DFT results

chromium nitride [P-6m2], -2.4% biaxial strain in the (11-20) plane
functional: AM05
volume: 7.5 Å³/atom
experiment: unstrained CrN (Fm-3m): volume = 8.92 Å³/atom (diffraction)

WTaNbC<sub>3</sub> [P3m1]
functional: LDA
volume: 10.6 Å³/atom

HfV<sub>2</sub>O<sub>6</sub> [C222]
functional: GGA-PBE
volume: 20.7 Å³/atom

SnGeBi<sub>4</sub>Te<sub>8</sub> [C2/m]
functional: GFN1-xTB (tight binding)
volume: 28.3 Å³/atom

Si2As3PO14 [P1], +2% biaxial strain in the (001) plane
functional: GGA-PBEsol
volume: 10.7 Å³/atom

K2V2O3F2 [C2/m]
functional: PBE+U
volume: 18.8 Å³/atom

hcp technetium
functional: MACE-MPA-0 (machine-learned potential)
volume: 14.7 Å³/atom
experiment: volume = 14.30 Å³/atom (diffraction)

BaSr2Zr3O9 [P4/mmm]
functional: MACE-MPA-0 (machine-learned potential)
volume: 15.0 Å³/atom

silica [C2]
functional: BKS (force field)
volume: 17.6 Å³/atom
experiment: SiO2 (P3221): volume = 12.57 Å³/atom (diffraction)

hexagonal gallium nitride
functional: r2SCAN+D3(BJ)
volume: 11.3 Å³/atom
experiment: volume = 11.52 Å³/atom (diffraction)

stannite-type copper manganese tin sulfide, +3% biaxial strain in the (110) plane
functional: GGA-PBEsol
volume: 20.3 Å³/atom

beta-NiZn [Pm-3m]
functional: r²SCAN
volume: 11.6 Å³/atom
experiment: volume = 12.30 Å³/atom (diffraction)

TiCoAl<sub>2</sub> [I4/mmm]
functional: EAM (force field)
remark: doubtful: it relaxed to a cell whose proportions differ from the given one's by over 8%
volume: 15.9 Å³/atom

AuAlCl4 [C2/m]
functional: PBE+D3(BJ)
volume: 23.1 Å³/atom

PbSi<sub>4</sub>C<sub>5</sub> [I-4m2]
functional: PET-MAD-S 1.6+D3(BJ) (machine-learned potential)
volume: 11.6 Å³/atom

KLaZr<sub>2</sub>O<sub>6</sub> [Amm2]
functional: GGA-PBE
volume: 14.5 Å³/atom

magnesium germanium nitride [P3m1], +3% biaxial strain in the (0001) plane
functional: r²SCAN
volume: 12.5 Å³/atom

BaAl<sub>2</sub>HfO<sub>6</sub> [P4/mmm]
functional: GGA-PBE
volume: 10.7 Å³/atom

tricalcium tungstate [R-3], +1% biaxial strain in the (0001) plane
functional: CHGNet 0.3.0 (machine-learned potential)
volume: 14.5 Å³/atom
experiment: unstrained Ca3WO6 (P21/c): volume = 12.91 Å³/atom (diffraction)

Dy<sub>2</sub>Co<sub>7</sub>In<sub>16</sub> [Cmmm]
functional: GGA-PBE
volume: 20.4 Å³/atom

Pb<sub>2</sub>TeSe [Pmc2<sub>1</sub>]
functional: rVV10
volume: 33.6 Å³/atom

Cs<sub>2</sub>PbZnBr<sub>6</sub> [Pmm2], at 2 GPa
functional: LDA
volume: 31.4 Å³/atom

TaNb2CN2 [Immm], +1.5% biaxial strain in the (001) plane
functional: GGA-PBEsol
volume: 10.9 Å³/atom

InScSe2 [I4/mcm]
functional: MACE-MPA-0 (machine-learned potential)
volume: 28.5 Å³/atom

rock-salt lithium chloride [Fm-3m], at 1.5 GPa
functional: LDA
volume: 14.8 Å³/atom
experiment: LiCl (Fm-3m) at ambient pressure: volume = 17.00 Å³/atom (diffraction)

W<sub>2</sub>AuAl<sub>5</sub> [P4/mmm], at 5 GPa
functional: PET-OMAD-S (machine-learned potential)
volume: 14.8 Å³/atom

PbB<sub>2</sub>CGe [Ima2], at 9 GPa
functional: vdW-DF-cx
volume: 14.4 Å³/atom

SnSi<sub>2</sub>Ge<sub>3</sub> [Cm], Imm2 order
functional: r²SCAN
volume: 23.5 Å³/atom

Y<sub>2</sub>Lu<sub>5</sub>GaN<sub>8</sub> [P4/mmm]
functional: PET-OMat-S (machine-learned potential)
volume: 13.4 Å³/atom

LaNbSe<sub>4</sub> [I4<sub>1</sub>/a], -1% biaxial strain in the (001) plane
functional: PET-MAD-S 1.6 (machine-learned potential)
volume: 28.3 Å³/atom

wurtzite mercury sulfide
functional: PW91
volume: 27.0 Å³/atom
experiment: HgS (F-43m): volume = 25.05 Å³/atom (diffraction)

CsCrP<sub>2</sub>Se<sub>7</sub> [C2], +1% uniaxial strain along [100]
functional: MACE-MPA-0 (machine-learned potential)
volume: 31.4 Å³/atom